DFT results

Compound; Space group; Case; Method; Volume per atom [A^3/atom]; measured
BaPdP; P6_3/mmc; -; WC; 23.8; -
BaRh2In; R-3m; -; PET-OMAD-S (machine-learned potential); 25.2; -
YScGe2O7; C2; (001) plane strained biaxially by -0.8%; DFT-PBEsol; 12.9; -
Ti2InC; P6_3/mmc; -; hybrid DFT (HSE06); 14.8; -
Ti2V2CN3; Cmmm; -; PET-OMat-S (machine-learned potential); 9.3; -
Ba2Ga3Si; Amm2; -; DFT (r2SCAN); 27.8; -
PbSb2O6-type CaSb2O6; P-31m; -4.5% biaxial strain in the (0001) plane; DFT-PBEsol; 12.9; unstrained CaSb2O6 (P-31m): volume 13.27 Å³/atom (294 K, diffraction)
TiTaHfRu3; P3m1; -; DFT (r2SCAN); 15.7; -
ordered Cd0.5Hg0.25Mg0.25Te; Pmm2; -; HISS; 34.4; -
Be3HgTe4; P-43m; -3% biaxial strain in the (110) plane; PET-OMAD-S (machine-learned potential); 24.1; -
ZrNb5; Cmmm; -; DFT-PBEsol; 18.1; -
PtGaGe; F-43m; -; hybrid DFT (HSE06); 17.7; -
In2AlP2As; Cm; P = 0.5 GPa; DFT (r2SCAN); 24.5; -
BaSrCa3Te5; Cm; -; MACE-MPA-0 (machine-learned potential); 36.1; -
ordered RuGa0.5Al0.5; Fm-3m; -; DFT-PBEsol; 13.3; -
NaBeSb; P-6m2; -; DFT-PBEsol; 23.3; NaBeSb (P63/mmc): volume 23.10 Å³/atom (diffraction)
Hg2Cd4SeTe5; P3m1; -; PET-OMat-S (machine-learned potential); 35.5; -
NaGaSe2; I4/mcm; -; DFT-PBEsol; 22.4; -
KGaO2; I-42d; -; PET-OMAD-S (machine-learned potential); 15.0; KGaO2 (Pbca): volume 15.07 Å³/atom (diffraction)
cuprite (Cu2O); -; -; BLYP; 13.8; volume 12.97 Å³/atom (diffraction)
CdLa2VO6; R-3; -; PET-OMat-S (machine-learned potential); 13.7; -
ordered BiSI0.5Cl0.5; Pm; -; DFT (LDA); 29.1; -
KRhO2; R3m; -; MACE-MPA-0 (machine-learned potential); 13.4; -
Mg2BeN2; I4/mmm; -; DFT (r2SCAN); 10.6; -